compound & space group & case & functional & volume [Å³ per atom] & observed \\
\hline
AuLi & P4/nmm & superlattice with 2/2 periodicity & AM05 & 15.6 & - \\
Al$_{5}$Hf$_{3}$B & R32 & - & r²SCAN & 16.3 & - \\
tetragonal TiSrO$_{3}$ & - & - & LDA & 11.5 & volume = 11.84 Å³/atom (diffraction) \\
AlV$_{4}$MgC$_{2}$ & P-6m2 & - & PBEsol & 12.3 & - \\